DFT results

Task: estimate the PET-OMat-S (machine-learned potential) result for MgZn4S3Se2 (R3m) (+2.4% uniaxial strain along [1-100]).
Answer: atomic volume 22.4 A^3/atom

Task: estimate the MACE-MPA-0 (machine-learned potential) result for Sc₃Pd₂Ni (P4/mmm, #123).
Answer: atomic volume 17.4 A^3/atom

Q: What does MS-B86bl give for IrO₂ (P4₂/mnm, #136) (uniaxial strain ∥ [001]: +1.5%)?
A: The atomic volume is 10.8 A^3/atom.
In experiments on unstrained IrO2 (P42/mnm), the volume is 10.68 Å³/atom (diffraction).

Q: What does HISS+SOC give for Ga3Al5 (Cmmm) (remark: doubtful: it relaxed to a cell whose proportions differ from the given one's by over 8%)?
A: The atomic volume is 16.5 A^3/atom.

Task: estimate the DFT-HSE06 result for Sc₃As₂S (Immm, #71) (at 5 GPa).
Answer: atomic volume 18.6 A^3/atom

Task: estimate the mBEEF result for Cu₅Si (P-62m, #189).
Answer: atomic volume 11.4 A^3/atom

Task: estimate the PET-OMat-S (machine-learned potential) result for Mn2PtNi9 (P-3m1).
Answer: atomic volume 11.6 A^3/atom

Q: What does PET-OMat-S (machine-learned potential) give for Ru₂IrSi₃ (P4/mmm, #123)?
A: The atomic volume is 13.0 A^3/atom.

Q: What does PET-MAD-S 1.6+D3(BJ) (machine-learned potential) give for Ca₄TeSe₃ (R-3m, #166)?
A: The atomic volume is 27.1 A^3/atom.

Task: estimate the DFT-PBEsol result for SrCu₂Ga₃ (P6/mmm, #191).
Answer: atomic volume 17.2 A^3/atom

Task: estimate the DFT-r2SCAN result for MgGa₂GeN₄ (I-42m, #121).
Answer: atomic volume 11.6 A^3/atom

Q: What does DFT-PBEsol give for pyrite-type MgF₂?
A: The atomic volume is 10.0 A^3/atom.
In the lab, MgF2 (P42/mnm) shows a volume of 10.73 Å³/atom (diffraction).